DFT results

Calculations on the (001) surface of ZrS2 (P21/c) (12.4 Å film) with HSE06@PBE yield an ionisation energy of 5.93 eV. As measured, ZrS2 (P-3m1) has an ionisation energy of 6.9 eV (single crystal, (001) face, photoemission threshold).

With r2SCAN+D4, we obtain for wurtzite MgO (11-20) (No. 186) (slab thickness = 13.2 Å) a calculated band-gap energy of 3.84 eV. In the lab, bulk MgO (rock-salt, Fm-3m) shows a band gap of 7.8 eV (approximate).

With PBEsol, we obtain for a neutral In vacancy in zinc-blende InAs (F-43m) (32-atom cell, In-rich) (remark: doubtful: it includes the strain energy of another functional's geometry) an E_f of 3.80 eV.

Calculations on wurtzite CdTe (10-10) (No. 186) (slab thickness = 4.0 Å) with PBEsol yield a calculated band-gap energy of 1.78 eV. Experimentally, CdTe (P63mc) has a band gap of 1.47 eV (film, UV-Vis absorption).

Calculations on CdZnO2 (Cmmm) with PBEsol yield a density ρ of 5.970 g/cm3, an avg. NN distance rNN of 2.020 angstrom, a lattice parameter a of 7.911 angstrom, a unit-cell parameter b of 8.734 angstrom, a unit cell dimension c of 3.378 angstrom and an average bond length from Cd to its 4 closest atoms of 2.194 angstrom.

Calculations on a Cu_Ni center in MgCu2-type ScNi2 (1 in every 16 substituted) with LDA yield a density of electronic states g(E) within roughly 0.4 eV on either side of the Fermi level of 0.781 states/eV per atom.

Calculations on the (110) surface of Hf2Ni3Si4 (Cmce) (9.6 Å film) with r2SCAN yield a vacuum work function of 4.49 eV.

Calculations on a sheet of Bi3SbTe6 (Cm) (1 layer) with HSE06 yield an ionisation energy of 5.58 eV.

With MS2, we obtain for a Vac_Ti (q = 0) center in hexagonal TiB2 (24-site supercell, μ_B at the B-rich limit) (remark: doubtful: it includes the strain energy of another functional's geometry) an E_f of 2.26 eV.

Calculations on a Vac_Ta (q = 0) center (site 1 of 3) in trigonal ordered Ta0.75Nb0.25SiC2 (No. 156) (48-atom cell, μi = μi(pure element)) with r2SCAN (remark: doubtful: it includes the strain energy of another functional's geometry) yield an E_f of 4.46 eV.

With PBEsol, we obtain for C substituting for N (next to 2 Nb and 4 Ta) in Ta2NbN3 (Amm2) (1 in 15) a density of electronic states g(E) within roughly 0.4 eV on either side of the Fermi level of 0.228 states/eV per atom.

With r2SCAN, we obtain for orthorhombic Zr2Sc4VTe2 (No. 38) a density of electronic states g(E) within roughly 0.4 eV on either side of the Fermi level of 0.745 states/eV per atom and a ΔE_mix vs. P-62m Zr6VTe2 and P-62m Sc6VTe2 of -31.18 meV/atom.